DFT results

tetragonal ordered Sc₀.₅Ga₀.₅N [P4/mmm, #123], lattice parameters set to ScAlN₂ values
functional: PBE
second-order elastic constant C44: 160.7 GPa

Pb2ZrRuO6 [P4/mmm]
functional: SevenNet-0 (machine-learned potential)
cell volume per atom: 13.9 Å^3/atom

orthorhombic ordered Hf₀.₅Ti₀.₅O₂ [Pmn2₁, #31], 6 GPa
functional: vdW-DF-C09
remark: doubtful
electron effective mass: 1.47 m₀

trigonal LaBiSc₂O₆ [P3m1, #156], 5 GPa
functional: PBE
a: 3.629 angstrom
unit-cell edge length c: 11.75 angstrom
density: 6.613 g cm⁻³
mean nearest-neighbour (NN) spacing: 2.196 angstrom
smallest first-neighbour distance of lanthanum: 2.307 angstrom
longest La bond length in the first coordination shell: 2.482 angstrom

CuCrO2 [R-3m], at 6 GPa
functional: PET-OMat-S (machine-learned potential)
cell volume per atom: 11.5 Å^3/atom
experiment: CuCrO2 (R-3m) at ambient pressure: volume 10.91 Å³/atom (diffraction)

CaCdSn2 [P4/mmm]
functional: PET-OMat-S (machine-learned potential)
Voigt–Reuss–Hill shear modulus: 19.57 GPa
E_VRH: 50.64 GPa
second-order elastic constant C11: 69.73 GPa
second-order elastic constant C12: 34.94 GPa
second-order elastic constant C13: 25.64 GPa
second-order elastic constant C33: 59.64 GPa

trigonal GaAl₂NAs₂ [P3m1, #156]
functional: PET-OMAD-S (machine-learned potential)
Voigt–Reuss–Hill shear modulus: 32.92 GPa
E_VRH: 87.62 GPa
second-order elastic constant C11: 122.7 GPa
second-order elastic constant C12: 70.53 GPa
second-order elastic constant C13: 53.30 GPa
second-order elastic constant C33: 182.2 GPa

cubic perovskite CsCaCl₃
functional: HSE06
computed Eg^dir: 7.328 eV

trigonal SiC [P3m1, #156]
functional: PBEsol
cell volume per atom: 10.4 Å^3/atom
experiment: SiC (24-layer polytype, R3m): volume 10.37 Å³/atom (diffraction)

CuAu-ordered In₀.₅Ga₀.₅P
functional: PBE
cell volume per atom: 23.5 Å^3/atom

η-AuSn₄ [Ccce, #68], lattice parameters set to CuSn₄ values
functional: PBE
electronic density of states near the Fermi level (within about 0.2 eV): 0.435 states/eV per atom

ZB GaAs
functional: RPBE
remark: doubtful: the gap is so narrow that the bands may be crossed or inverted
computed Eg^dir: 0.043 eV
experiment: band gap 1.35 eV (cubic)

half-Heusler ZrNiSn, biaxially strained by -1% in the (001) plane
functional: GW (G0W0@PBE)
computed Eg^dir: 1.576 eV
experiment: unstrained ZrNiSn (half-Heusler, F-43m): smallest direct gap 1.0 eV (single crystal, optical reflectivity with Kramers-Kronig analysis)

rhombohedral BiTiO₃ [R3m, #160]
functional: PBE
formation energy per atom: -2.00 eV atom⁻¹

orthorhombic ordered Ta₀.₅Nb₀.₅O₂ [Pmn2₁, #31]
functional: r2SCAN
electronic density of states near the Fermi level (within about 0.4 eV): 0.382 states/eV per atom

rhombohedral B₆N₅P [R32, #155], 1 GPa
functional: rev-vdW-DF2
harmonic mean of the directional hole effective masses: 0.457 m₀

rhombohedral MgAg [R3̄m, #166]
functional: SevenNet-0 (machine-learned potential)
Voigt–Reuss–Hill shear modulus: 17.05 GPa
E_VRH: 46.29 GPa
E − E(P3m1): -58.46 meV/atom
Poisson's ratio (Hill): 0.357
polycrystalline longitudinal elastic wave velocity vl: 3.651 km/s
S-wave velocity of the polycrystalline material: 1.720 km/s

orthorhombic MgSn₃O₄ [Amm2, #38]
functional: PBEsol
remark: doubtful: the cells may differ in a second way, such as a distortion that only some of them made, so their differences needn't come from the stated change
formation energy per atom: -1.61 eV atom⁻¹

In2GaP3 [Imm2]
functional: PET-OMAD-S (machine-learned potential)
minimum optical phonon frequency ω_min at the Γ point (imaginary modes negative): 64.64 cm^-1

LaAgCoGe2 [I-4m2]
functional: RPBE
remark: doubtful: it includes the strain energy of another functional's geometry
formation energy per atom: -0.30 eV atom⁻¹

tetragonal Ba₂NbZrO₆ [P4/mmm, #123]
functional: LDA
electronic density of states near the Fermi level (within about 0.2 eV): 0.228 states/eV per atom

monoclinic HfSnS₄ [P2₁/c, #14]
functional: PET-OMat-S (machine-learned potential)
remark: without LO-TO splitting
top zone-centre optical mode: 374 cm^-1

orthorhombic Ge₂ZrTiO₆ [Pmm2, #25]
functional: LDA
remark: doubtful: it includes the strain energy of another functional's geometry
formation energy per atom: -2.51 eV atom⁻¹

B2NP [P-6m2]
functional: r²SCAN+rVV10
cell volume per atom: 12.4 Å^3/atom

AgAuSe [P63/mmc]
functional: PET-MAD-S 1.6 (machine-learned potential)
remark: doubtful: it relaxed to a cell whose proportions differ from the given one's by over 8%; without LO-TO splitting
top zone-centre optical mode: 116 cm^-1

SnIn2S2Te2 [I-4m2]
functional: PET-MAD-S 1.6 (machine-learned potential)
cell volume per atom: 27.9 Å^3/atom

Ga7AlN8 [P3m1], +2% biaxial strain in the (0001) plane, other dimensions held
functional: GFN1-xTB (tight binding)
strain energy Es: 7.315 meV/atom
mean in-plane stress σ∥ (positive = tensile): 4.269 GPa

monoclinic ordered Ge₀.₁₂₅Si₀.₈₇₅C [Pm, #6]
functional: PBE
harmonic mean of the directional hole effective masses: 0.655 m₀

cubic Au₂CoSn [Fm3̄m, #225]
functional: SevenNet-0 (machine-learned potential)
remark: not the ground state
formation energy per atom: 0.24 eV atom⁻¹

hexagonal WMoS₂Se₂ [P6̄m2, #187], 6 GPa
functional: SevenNet-l3i5+D3(BJ) (machine-learned potential)
minimum optical phonon frequency ω_min at the Γ point (imaginary modes negative): 27.28 cm^-1

orthorhombic NbVN₂ [Pmm2, #25], biaxially strained by +2.25% in the (001) plane
functional: PBEsol
computed Eg: 0.00 eV

tetragonal CoPd [P4/mmm, #123], biaxially strained by +1% in the (001) plane
functional: PBEsol
out-of-plane strain normal to (001): -1.092 %